First-principles data

Calculations on W-site Zr (site 3 of 3) in Ta₆W₅Al (C2/m) (1 in every 10 substituted) with HSE06 yield a density of states within about 0.4 eV of the Fermi energy of 0.591 states/eV per atom.
With optB88-vdW, we obtain for a freestanding sheet of ordered PtS₁.₅Se₀.₅ (P2/m) (2 monolayers) a calculated minimum vertical band gap of 1.177 eV.
Calculations on Ta-site Sr (site 1 of 2) in β-BiTaO₄ (1 in every 4 substituted) with HSE06 yield a substitution energy of 6.83 eV.
With r²SCAN, we obtain for a (100) slab of ScGe₂ (Cmcm) (thickness t = 7.7 Å) a γ_surf of 1.42 J/m2.
Calculations on a neutral Se monovacancy (site 1 of 4) in a sheet of Pt₃Se₄Te₂ (27-atom supercell) with r²SCAN yield a thickness between the outermost atoms of 2.910 angstrom, an average outward relaxation of the first-neighbor shell around the defect of 0.051 angstrom and a largest displacement of a host atom of 0.115 angstrom.
Calculations on ordered AlP₀.₂₅As₀.₅Sb₀.₂₅ (I4̄2m) with PBEsol yield a compression modulus of 70 GPa.
With r²SCAN, we obtain for P substituting for N (site 4 of 5) in ScInAl2N4 (R-3m) (12.5% P) a cell parameter a of 3.096 angstrom, a length of lattice vector c of 62.96 angstrom, an avg. dopant–NN distance (6 neighbors) of 2.514 angstrom and a relative change in volume per atom of 7.601 %.
Calculations on Fe-site Ir (next to 8 Fe) in D03 Fe₃Si (1 in every 24 substituted) with r²SCAN yield a density of states within about 0.4 eV of the Fermi energy of 0.739 states/eV per atom, a spin polarization near the Fermi level of -46.07 %, a total magnetic moment per cell of 52.44 Bohr magnetons and a max. atomic spin moment m_s of 2.684 Bohr magnetons.
Calculations on Nb-site Ag (site 3 of 3) in BaNb₇O₉ (P4/mmm) (7.14% Ag substitution) with N12 yield a density of states within about 0.4 eV of the Fermi energy of 0.331 states/eV per atom.
Calculations on the (11-20) surface of wurtsalt ZnZrN2 (P3m1) (8.2 Å film) with PBEsol yield a conduction band minimum below the vacuum level of 2.32 eV.
Calculations on a neutral Sc vacancy in MgSc2Al9 (P4/mmm) (48-atom cell) with BEEF-vdW yield a density of states within about 0.4 eV of the Fermi energy of 0.363 states/eV per atom.
With LDA, we obtain for wurtzite InSb (P63mc) a formation energy from the elements of -0.08 eV/atom. In the lab, InSb (F-43m) shows a formation enthalpy of -30.5 kJ/mol (298.15 K).
Calculations on a (112̄0) slab of LiSrZnF₆ (P312) (thickness t = 7.7 Å) with HSE12s yield a WF of 9.99 eV.
With PBEsol, we obtain for Nb-site Sc in VNb₂TaO₈ (P2/m) (1 in every 4 substituted) (remark: doubtful: the cell isn't fully relaxed) a density of states within about 0.4 eV of the Fermi energy of 0.392 states/eV per atom, a spin polarization near the Fermi level of 38.24 %, a total magnetic moment per cell of 4.484 Bohr magnetons and a max. atomic spin moment m_s of 1.481 Bohr magnetons.
Calculations on RuCo₂PtAl₄ (R3̄m) with HSE06 yield a calculated bandgap energy of 0.00 eV.
Calculations on a (010) slab of wolframite InNbO₄ (thickness t = 11.6 Å) with r2SCAN+SOC yield a conduction band minimum below the vacuum level of 3.58 eV.
Calculations on Mo-site Zr in Cr3Si-type Mo₃Sn (1 in every 24 substituted) with PET-OMat-S (machine-learned potential) yield a substitution energy of -0.68 eV.
Calculations on the (100) surface of TiPd2Sn (I4/mmm) (4.3 Å film) with r2SCAN+D3(BJ)-ATM yield a WF of 4.38 eV.
With HSE06, we obtain for a (0001) slab of hexagonal LaBr₃ (P6₃/m) (thickness t = 11.1 Å) a calculated minimum vertical band gap of 4.572 eV. Experimentally, bulk LaBr3 (P63/m) has an optical gap of 5.4 eV (10 K, synchrotron luminescence excitation spectra).
Calculations on a neutral Mg-on-Ba antisite in BaMgSi (Pnma) (24-atom supercell) with HSE06 yield a calculated E_LUMO − E_HOMO of 0.146 eV.
With r2SCAN+rVV10, we obtain for a neutral Zr-on-Sb antisite (9-fold site) in Zr₂GaSb₃ (P4̄m2) (24-atom supercell) a density of states within about 0.4 eV of the Fermi energy of 0.492 states/eV per atom.
Calculations on a (110) slab of HgZn₂S₃ (P2₁) (thickness t = 3.8 Å) with HSE06 yield a calculated bandgap energy of 3.28 eV.
With OFR2, we obtain for L21 Co₂FeAl a density of states within about 0.4 eV of the Fermi energy of 0.287 states/eV per atom, a spin polarization near the Fermi level of 41.76 % and a max. atomic spin moment m_s of 2.757 Bohr magnetons. In experiments on CoFe0.5Al0.5 (Pm-3m), the ordered moment is 2.68 μB (film, 10 nm, for Fe, 300 K, XMCD sum rules).
With r²SCAN, we obtain for IrRhGa₈Al₂ (I422) a compression modulus of 107 GPa.
With PBEsol, we obtain for La₆NbO₁₂ (R3̄) an elastic stiffness coefficient c33 of 229.5 GPa, an elastic stiffness coefficient c44 of 47.08 GPa, a ν_H of 0.330, a longitudinal wave speed c_L in a polycrystal of 5.709 km s⁻¹, a transverse acoustic velocity v_T in polycrystalline form of 2.875 km s⁻¹ and a Θ_D (elastic) of 383.5 K.
Calculations on a neutral O monovacancy (site 2 of 6) in CsP₂H₃O₆ (P1̄) (24-atom simulation cell, with respect to the elemental phases) with HSE06 yield a ΔE_f of 3.55 eV.
Calculations on Sn-site Pb (site 1 of 2) in InSn₃Te₄ (P4/mmm) (1 in every 12 substituted) with PET-OMAD-S (machine-learned potential) yield a substitution energy of -0.11 eV.
With LDA, we obtain for a (112̄0) slab of SrZnSi (P6₃/mmc) (thickness t = 6.4 Å) (remark: doubtful: it includes the strain energy of another functional's geometry) a γ_surf of 1.26 J/m2.
With HISS, we obtain for the (11-20) surface of Rb2NaMnH6 (P-3m1) (8.9 Å film) a net magnetization of 0.20 μB per atom.
Calculations on In substituting for Cd (site 1 of 5) in Cd5ZnS5Te (P3m1) (1 in 20) with r²SCAN yield a cell parameter a of 4.189 angstrom, a length of lattice vector c of 20.61 angstrom, an avg. dopant–NN distance (4 neighbors) of 2.560 angstrom and a relative change in volume per atom of 0.825 %.
Calculations on Ni-site Co in Ru₅Ni (R32) (1 in every 4 substituted) with LDA yield a density of states within about 0.4 eV of the Fermi energy of 0.990 states/eV per atom.
With LDA, we obtain for the (001) surface of ScIrAl2 (Cmcm) (14.0 Å film) a WF of 4.17 eV.